DFT results

trigonal tellurium (space group P3_121, No. 152), (0001)-oriented surface, 7.9 Å thick film by LDA => workfunction 4.73 eV; vs measured: Te (P3121): work function = 4.7 eV (contact potential)
PdNiSi (space group P-62m), (10-10) surface, 10.6 Å film by r2SCAN => workfunction 4.74 eV
Y3In2N5 (space group R-3m, No. 166), (11-20)-oriented surface, 5.2 Å thick film by LDA => workfunction 3.88 eV
CuFeI4 (space group P2/m, No. 10), 2D form, 2 layers thick by LDA => workfunction 5.56 eV
TaTe2 (tantalum ditelluride) (space group R-3m, No. 166), 2D form, 3 layers thick by LDA => workfunction 4.70 eV
MgZn4O5 (space group C2/m), (100) surface, 13.0 Å film by PBEsol => workfunction 4.94 eV
MnFeTe2 (space group P-3m1), (10-10) surface, 7.2 Å film by LDA => workfunction 4.68 eV
HfSTe (space group P3m1), sheet, 4 layers by LDA (remark: doubtful) => workfunction 5.08 eV
TiTaSiGe (space group Pmn21), (100) surface, 3.5 Å film by PBE => workfunction 4.04 eV
PdCo2 (space group P-3m1, No. 164), (10-10)-oriented surface, 6.8 Å thick film by PBE => workfunction 4.70 eV
NbReSi (space group P-62m, No. 189), (10-10)-oriented surface, 17.8 Å thick film by PBEsol => workfunction 4.51 eV
rutile-type ruthenium(IV) oxide, (100)-oriented surface, 6.7 Å thick film by PBE => workfunction 5.63 eV; vs measured: RuO2 (P42/mnm): work function = 4.9 eV
LaFe2P2 (space group I4/mmm, No. 139), (101)-oriented surface, 10.7 Å thick film by PBEsol (remark: doubtful) => workfunction 4.63 eV
TaS2 (tantalum(IV) sulfide), Nb_Ta in a sheet, 25% Nb doping by RPBE (remark: doubtful) => workfunction 5.08 eV
PdNiSi2 (space group P2_1, No. 4), (100)-oriented surface, 4.5 Å thick film by LDA => workfunction 4.99 eV
MoP (space group P-6m2), (11-20) surface, 8.0 Å film by vdW-DF-C09 => workfunction 4.59 eV
Fe (iron) (space group Fm-3m, No. 225), (001)-oriented surface, 13.6 Å thick film by LDA (remark: doubtful) => workfunction 5.28 eV; vs measured: Fe (Im-3m): work function = 4.67 eV ((001) face)
L12 trinickel silicide, (111)-oriented surface, 8.1 Å thick film by PBEsol => workfunction 5.08 eV
CoNiSi4 (space group C2/m, No. 12), (100)-oriented surface, 12.3 Å thick film by PBEsol => workfunction 4.92 eV
HfTiN2 (space group Pmmn), (010) surface, 8.8 Å film by PBE => workfunction 2.38 eV
TiSi (space group Cmmm), (010) surface, 8.4 Å film by PBE => workfunction 3.60 eV
ordered Ta0.5Nb0.5As0.5P0.5 (space group Imm2, No. 44), (100)-oriented surface, 5.0 Å thick film by PBE => workfunction 4.74 eV
Y2BNBr2 (space group Cm), sheet, 1 layer by PBE+D3(BJ) (remark: doubtful) => workfunction 4.68 eV
ZrNiSi2 (space group Pmn2_1, No. 31), (010)-oriented surface, 11.3 Å thick film by revPBE => workfunction 3.11 eV